DFT results

In the lab, Mg2Sr (P63/mmc) shows a = 6.43, c = 10.47 Å (C14 (MgZn2 type)). With DFT-PBEsol, we obtain for Mg₂Sr Laves phase (remark: doubtful: the k-mesh, or the interpolation on it, may be too coarse) a length of lattice vector a of 6.443 Å and a length of lattice vector c of 10.16 Å. In experiments on LaB6 (Pm-3m) at ambient pressure, the volume is 10.26 Å³/atom (diffraction). With DFT-PBEsol, we obtain for lanthanum hexaboride (space group Pm-3m) (5 GPa) an atomic volume of 9.8 Å³/atom. Experiment gives unstrained SrTiO3 (cubic perovskite, Pm-3m) a shear modulus of 117 GPa. With DFT (LDA), we obtain for SrTiO3 (space group Pm-3m) (on the lattice of SrZrO3) a VRH shear modulus G of 74.95 GPa, a Hill Young's modulus EH of 172.3 GPa, a c11 of 156.1 GPa, a c12 of 44.71 GPa and a c44 of 91.44 GPa. With DFT-PBE, we obtain for Ag₃Sb (space group Pmm2) a DOS near EF (about ±0.2 eV) of 0.294 states/eV per atom and an avg. Fermi velocity vF of 8.769 10⁵ m/s. Calculations on a sheet of indium monosulfide (in-plane uniaxial ε = +0.8%, ⊥ shortest lattice translation) with DFT-PBEsol yield an ionisation energy of 6.38 eV. Calculations on Nb₂Ta₃C₅ (space group C2/m) with DFT (r2SCAN) yield a DOS near EF (about ±0.2 eV) of 0.332 states/eV per atom. With rSCAN, we obtain for NiPtGe (space group P6₃/mmc) a computed bandgap of 0.00 eV. Calculations on CdSiAsCl (space group P3m1) (at 6 GPa) with DFT (LDA) yield a computed bandgap of 0.00 eV. Calculations on Al₆N₅As (space group Pm) with DFT-PBEsol yield a D_calc of 3.534 g/cc, an average nearest-neighbor distance ⟨dNN⟩ of 1.934 Å, a length of lattice vector a of 5.651 Å, a b of 3.185 Å, a length of lattice vector c of 8.013 Å and a conventional unit-cell parameter β of 90.33 °. Calculations on aluminium tantalate (space group Pnc2) with DFT-PBE (remark: doubtful: it includes the strain energy of another functional's geometry) yield a formation energy per atom of -3.00 eV per atom. With PBE+D3(BJ), we obtain for SnHfS₄ (space group P-3m1) (uniaxial [11-20] strain of -1%) an atomic volume of 22.0 Å³/atom. Calculations on vanadium mononitride (space group P6₃/mmc) with PW91 yield a DOS near EF (about ±0.2 eV) of 0.392 states/eV per atom, an avg. Fermi velocity vF of 2.658 10⁵ m/s and a ΔE relative to the WC-type structure of 97.70 meV/atom. In the lab, Zn2BaAs2 (Pnma) shows a = 10.01, b = 4.246, c = 10.91 Å (diffraction, on the paper's own axes). Calculations on Zn₂BaAs₂ (space group Pnma) (uniaxial [100] strain of +1.5%) with DFT (LDA) yield a length of lattice vector a of 9.880 Å, a b of 4.166 Å, a length of lattice vector c of 10.62 Å, a D_calc of 6.352 g/cc, an average nearest-neighbor distance ⟨dNN⟩ of 2.617 Å and a d_min(As–first shell) of 2.458 Å. With DFT-PBEsol, we obtain for a sheet of Pb₃ICl₅ (remark: doubtful) an ionisation energy of 6.93 eV. Calculations on VZrSe4 (space group P-6m2) with rev-vdW-DF2 yield a maximum local spin moment of 0.972 μ_B. Calculations on CoPtB₂ (space group P2₁/m) with DFT-PBE yield a mean distance between the platinum site and the 7 closest atoms of 2.358 Å.